Simulation summary

CaLaZnNbO6 (space group P1, no. 1)
functional: DFT (r2SCAN)
softest optical mode frequency at q = 0 (negative if unstable): 55.75 cm-1
mean clamped-ion dielectric constant: 4.699
direction-averaged n(0): 2.168

In5P2AsSb2 (space group I-4m2, no. 119)
functional: DFT (r2SCAN)
softest optical mode frequency at q = 0 (negative if unstable): 34.82 cm-1

A15 V3Ge, uniaxial ε_[001] = -1.5%, ε⊥ = 0
functional: HSE12s
softest optical mode frequency at q = 0 (negative if unstable): 112.8 cm-1

NaAgZnS2 (space group P3m1, no. 156)
functional: DFT (PBEsol)
softest optical mode frequency at q = 0 (negative if unstable): 35.32 cm-1

magnesium gallate (MgGa2O4) (space group Cmcm, no. 63)
functional: MACE-MPA-0 (machine-learned potential)
softest optical mode frequency at q = 0 (negative if unstable): 30.05 cm-1

Rb2NaAgTiSe4 (space group C222, no. 21), pressurized to 2 GPa
functional: DFT (PBEsol)
softest optical mode frequency at q = 0 (negative if unstable): 17.48 cm-1

NaAgCdGeO4 (space group I-4)
functional: SevenNet-l3i5 (machine-learned potential)
softest optical mode frequency at q = 0 (negative if unstable): 49.38 cm-1

Ba2CoAgC (space group P4/mmm), at 1.5 GPa
functional: DFT (r2SCAN)
softest optical mode frequency at q = 0 (negative if unstable): 29.29 cm-1

manganese hexafluorotitanate (MnTiF6) (space group R-3, no. 148)
functional: DFT (r2SCAN)
softest optical mode frequency at q = 0 (negative if unstable): 92.12 cm-1

NiInGe (space group F-43m, no. 216)
functional: optPBE-vdW
softest optical mode frequency at q = 0 (negative if unstable): 135.3 cm-1

KIF2 (space group P63/mmc, no. 194), -3% isotropic strain within the (10-10) plane
functional: DFT (PBEsol)
softest optical mode frequency at q = 0 (negative if unstable): -34.90 cm-1

VZrTa2Ge2 (space group I4mm, no. 107)
functional: DFT (PBEsol)
softest optical mode frequency at q = 0 (negative if unstable): 100.4 cm-1

Y2GaAl (space group P4/mmm, no. 123)
functional: HSE12s
softest optical mode frequency at q = 0 (negative if unstable): 109.8 cm-1

Cd2ZnSe3 (space group P3m1, no. 156)
functional: hybrid DFT (HSE06)
softest optical mode frequency at q = 0 (negative if unstable): 33.98 cm-1

zinc sulfide (ZnS) (space group P3m1, no. 156), shear strain of +1.8% between the [0001] and [1-100] directions
functional: DFT (r2SCAN)
softest optical mode frequency at q = 0 (negative if unstable): 33.75 cm-1
mean clamped-ion dielectric constant: 5.410
direction-averaged n(0): 2.326
observed: unstrained ZnS (F-43m): electronic permittivity = 5.13; unstrained ZnS (phase not stated): refractive index = 2.356 (Ag-activated)

BaScLiSSe2 (space group Cmcm), +2% biaxial strain in the (100) plane
functional: DFT (PBEsol)
softest optical mode frequency at q = 0 (negative if unstable): 62.65 cm-1
mean clamped-ion dielectric constant: 7.207
direction-averaged n(0): 2.684